First-principles data

BaBOF3 in P41212, #92 by r2SCAN -> ΔE vs. competing phases 7 meV/atom
Na3O(NO2) in Amm2, #38 by PBE -> calculated density 2.12 g cm⁻³, ΔE vs. competing phases 52 meV/atom, atomization energy per atom 3.53 eV per atom; vs lab value: Na3O(NO2) (anti-perovskite type, Pm-3m): density = 2.2 g/cm³ (measured density)
V3NiSb4 in Pma2, #28 by r2SCAN -> computed energy band gap 0.0 eV
YPtSi2 in Immm, #71, temperature: 1200 by PET-MAD -> mean linear thermal expansion coefficient from 300 to 1200 K by molecular dynamics with a universal interatomic potential 11.3 ppm/K, largest minus smallest linear CTE along the crystallographic axes (300 to 1200 K, molecular dynamics with a foundation potential) 7.5 ppm/K
WOsB in Fddd, #70, spin polarization neglected by r2SCAN -> formation enthalpy -0.1 eV per atom
trirutile-type nickel tantalate by r2SCAN+U -> computed energy band gap 3.3 eV
Mn4C in Pm-3m, #221 by r2SCAN -> cell volume per atom 13 A^3/atom
LaFeN2 in I-42d by r2SCAN (remark: the magnetic order is undecided) -> total magnetic moment per atom 0.0 μB per atom
HfMn2Si2 in I4/mmm, #139 by r2SCAN -> calculated density 8.06 g cm⁻³, atomization energy per atom 4.99 eV per atom, D(E_F) 0.384 per eV per atom
CsCr2F6 in P-1, #2 by r2SCAN+U -> formation enthalpy -3.0 eV per atom
Mg2Mn2AsBr5 in R-3m by r2SCAN+U+rVV10 -> formation enthalpy -1.3 eV per atom
KFeO2 (potassium ferrite) in R32, #155 by r2SCAN+U -> cell volume per atom 16 A^3/atom; vs lab value: KFeO2 (Pbca): volume = 15.55 Å³/atom (diffraction)
ZrOSe in P4/nmm by r2SCAN -> calculated density 6.86 g cm⁻³, ΔE vs. competing phases 58 meV/atom, atomization energy per atom 6.29 eV per atom
NaH3F4 in P6322, #182 by r2SCAN+rVV10 -> calculated density 1.97 g cm⁻³, ΔE vs. competing phases 14 meV/atom, atomization energy per atom 3.52 eV per atom
SrRhF6 in R-3m by r2SCAN -> cell volume per atom 13 A^3/atom
Cr2S2IBr in Pmm2, #25 by r2SCAN+rVV10 -> formation enthalpy -1.0 eV per atom
BaCu2SiSe4 in Ama2, #40 by PBE -> calculated density 5.01 g cm⁻³, ΔE vs. competing phases -4 meV/atom, atomization energy per atom 3.79 eV per atom; vs lab value: BaCu2SiSe4 (trigonal): density = 5.281 g/cm³ (single crystal, calculated from X-ray cell)
cubic antiperovskite Ca3AsN by the RPA on formation and cohesion (on PBEsol's orbitals) -> formation energy E_f at the RPA level -1.16 eV per atom, RPA atomization energy per atom 3.60 eV per atom
YCuGa in Pnma, #62 by r2SCAN -> calculated density 6.54 g cm⁻³, ΔE vs. competing phases -37 meV/atom, atomization energy per atom 4.20 eV per atom, D(E_F) 0.51 per eV per atom
NpCoGe2 in Cmcm by r2SCAN -> largest atomic magnetic moment 3.67 Bohr magnetons, μ_0M 0.00 T, Fermi-level spin polarization magnitude 0.0 %, energy gain of the FM state over the most stable alternative spin configuration -215 meV per magnetic atom
K2Cu2Cd(CN)6 in C2/m, #12 by r2SCAN -> calculated density 2.53 g cm⁻³, atomization energy per atom 4.92 eV per atom
lucabindiite (KAs4O6Cl) by r2SCAN+rVV10 -> total magnetic moment per atom 0.0 μB per atom
FePdF5 in P21/c, #14 by HSE06 -> computed energy band gap 4.0 eV
CaPm4S4 in P3m1, #156 by r2SCAN+rVV10 -> formation enthalpy -2.1 eV per atom